Q: What does GGA-PBEsol give for YPS4 (I-4)?
A: The E_form is -0.93 eV/atom.

Q: What does r²SCAN give for AuAg2In (P-3m1, No. 164)?
A: The E_form is 0.01 eV/atom.

Task: estimate the r²SCAN result for Ni3Si (Pm-3m, No. 221).
Answer: E_form -0.44 eV/atom
Experiment gives it a formation enthalpy of -149.1 kJ/mol (298 K).

Q: What does PET-OMAD-S (machine-learned potential) give for AgAuS (Cmcm)?
A: The E_form is 0.07 eV/atom.

Task: estimate the DFT-LDA result for PbSnSe2 (R-3m, No. 166) (remark: doubtful: it includes the strain energy of another functional's geometry).
Answer: E_form -0.48 eV/atom

Task: estimate the GGA-PBE result for SbAuPdSn (P3m1, No. 156).
Answer: E_form -0.24 eV/atom

Task: estimate the SevenNet-0 (machine-learned potential) result for ScAuGe (P63mc).
Answer: E_form -0.75 eV/atom

Task: estimate the GGA-PBE result for pyrite-type CuSe2.
Answer: E_form -0.09 eV/atom
Measurements on CuSe2 (phase not stated) find a formation enthalpy of -10.3 kcal/mol, or -0.149 eV/atom (298 K).

Q: What does PET-OMAD-S (machine-learned potential) give for ZnIn2Se4 (I-4)?
A: The E_form is -0.56 eV/atom.

Task: estimate the GGA-PBE result for Mg3CdAg4 (Im-3m, No. 229).
Answer: E_form -0.21 eV/atom

Task: estimate the GGA-PBE result for HfTiC (R3m, No. 160) (remark: doubtful: it includes the strain energy of another functional's geometry).
Answer: E_form -0.66 eV/atom

Task: estimate the GGA-PBEsol result for A15 V3Sb (Pm-3n).
Answer: E_form -0.27 eV/atom

Q: What does SCAN give for YScGa2N4 (P4mm, No. 99) (remark: doubtful: it includes the strain energy of another functional's geometry)?
A: The E_form is -1.03 eV/atom.

Q: What does DFT-LDA give for Ta3Ru2W (P4/mmm) (remark: doubtful: it includes the strain energy of another functional's geometry)?
A: The E_form is -0.25 eV/atom.

Task: estimate the GGA-PBEsol result for AuSn3 (Pm-3m, No. 221).
Answer: E_form 0.00 eV/atom

Q: What does GGA-PBEsol give for SrCd2Si2 (P-3m1, No. 164)?
A: The E_form is -0.03 eV/atom.

Q: What does GGA-PBE give for Na2HgO2 (I4/mmm, No. 139)?
A: The E_form is -1.07 eV/atom.

Q: What does SCAN give for zinc-blende LiI (F-43m, No. 216)?
A: The E_form is -1.50 eV/atom.
Measurements on LiI (cubic, Fm-3m) find a formation enthalpy of -271 kJ/mol.

Q: What does PET-OMAD-S (machine-learned potential) give for L12 Pd3Pt?
A: The E_form is -0.03 eV/atom.

Q: What does r²SCAN give for TaAs (P-6m2, No. 187)?
A: The E_form is -0.64 eV/atom.

Q: What does GGA-PBEsol give for TiRuAgCu (I-4m2)?
A: The E_form is -0.11 eV/atom.

Q: What does GGA-PBEsol give for LiBSiO4 (I-4)?
A: The E_form is -2.68 eV/atom.

Q: What does PET-OMAD-S (machine-learned potential) give for In2GaN3 (P-3m1, No. 164)?
A: The E_form is 0.09 eV/atom.

Q: What does PET-OMAD-S (machine-learned potential) give for InAl2N3 (P3m1, No. 156)?
A: The E_form is -0.89 eV/atom.

Task: estimate the PET-OMat-S (machine-learned potential) result for Ga2AlP2As (I-4m2).
Answer: E_form -0.45 eV/atom

Task: estimate the r²SCAN result for TaZr2C2N (P3m1, No. 156).
Answer: E_form -1.20 eV/atom

Task: estimate the vdW-DF-C09 result for LaAuSn (P6_3mc, No. 186).
Answer: E_form -0.86 eV/atom

Task: estimate the GGA-PBEsol result for Ga2AlN3 (P3m1, No. 156).
Answer: E_form -0.89 eV/atom

Q: What does PET-OMat-S (machine-learned potential) give for CoGa3 (P4/mmm, No. 123)?
A: The E_form is -0.09 eV/atom.
In experiments on CoGa3 (P42/mnm), the formation enthalpy is -118 kJ/mol, or -0.305 eV per atom (give or take 0.023, by high-temperature direct synthesis calorimetry).

Task: estimate the GGA-PBE result for TiTaCN (P4/mmm, No. 123).
Answer: E_form -1.09 eV/atom

Q: What does RPBE give for NbMoN2 (P6_3/mmc, No. 194)?
A: The E_form is -0.79 eV/atom.

Task: estimate the revPBE result for Mg8SnGe3 (Pm-3m).
Answer: E_form -0.23 eV/atom